Within PBEsol, PbSi5 (space group Fmm2) (-3% uniaxial strain along [100]) is found to have an average volume per atom of 23.8 A^3/atom.

Within HSE06, tetragonal NpSbSe (space group P4/nmm) is found to have a net spin moment of 1.31 Bohr magnetons per atom.

Within DD-r2SCANH, C4H4O2 (space group P21) (at 1.5 GPa) is found to have a theoretical minimum direct band gap of 6.865 eV.

tetragonal Cu₃Co₃Fe₂ (space group P-4m2) (+1% strain applied along the [110] axis) was studied in EAM (force field), where its energy relative to the unstrained structure equals 0.436 meV per atom and its longitudinal stress in uniaxial tension (+) or compression (−) equals 1.079 GPa.

Within PBEsol, BaPbTi2O6 (space group Amm2) (at 20 GPa) is found to have a unit-cell parameter a of 7.657 Å, a length of lattice vector b of 5.421 Å, a lattice parameter c of 5.421 Å, a density of 7.916 g/cm^3, an average distance from each atom to its closest neighbor of 2.069 Å and a shortest Ti–neighbor distance in the first coordination shell of 1.895 Å.

cubic IrV₄Nb (space group F-43m) (at the lattice parameters of NbV₄Co) was studied in HSE06, where its density of states within about 0.2 eV of the Fermi energy equals 0.839 states/eV per atom.

trigonal In₂CuCo₃ (space group P3m1) was studied in HISS, where its net spin moment equals 1.00 Bohr magnetons per atom.

orthorhombic Ni₂LaAsN (space group Cmcm) was studied in PBEsol, where its average volume per atom equals 14.2 A^3/atom.

Within PBEsol, rhombohedral YNa₃Cl₆ (space group R-3) is found to have an elastic stiffness constant C33 of 37.71 GPa, an elastic stiffness constant C44 of 11.97 GPa, a Poisson's ratio (Voigt–Reuss–Hill average) of 0.313, a longitudinal sound speed in the polycrystalline material of 3.850 km s⁻¹, a transverse elastic wave velocity in the polycrystal of 2.008 km s⁻¹ and a Debye temperature (elastic) of 225.3 K.

Within PBEsol, FeAsP (space group P2/m) is found to have a bulk modulus of 178 GPa.

rhombohedral Al₂Sc₃Y₃N₈ (space group R3m) was studied in SCAN+rVV10 (remark: doubtful: it includes the strain energy of another functional's geometry), where its heat of formation equals -1.87 eV per atom.

trigonal IrBaSiO₆ (space group P312) (strained +6.75% in shear between [0001] and [11-20]) was studied in v2-sregTM, where its density of states within about 0.2 eV of the Fermi energy equals 0.344 states/eV per atom, its spin polarization near the Fermi level equals 42.44 % and its maximum site-projected spin moment equals 1.356 μ_B.

Li2HgGeS3Se (space group Cc) was studied in AM05 (remark: doubtful: it includes the strain energy of another functional's geometry), where its heat of formation equals -0.80 eV per atom.

Within r2SCAN, tetragonal AgTi₂ (space group I4/mmm) (-2.25% strain applied along the [001] axis) is found to have an average volume per atom of 17.0 A^3/atom.

Within GFN1-xTB (tight binding), tetragonal AlB₄N₅ (space group I-4m2) (biaxial ε∥ = -1%, (100) plane) (remark: doubtful) is found to have a directional harmonic mean hole mass ⟨1/mh*⟩⁻¹ of 2.036 m0.

Within PET-OMat-S (machine-learned potential), VCo2Ga (space group Pm-3m) is found to have an average volume per atom of 12.1 A^3/atom. Experimentally, VCo2Ga (Fm-3m) has a volume of 12.08 Å³/atom (diffraction).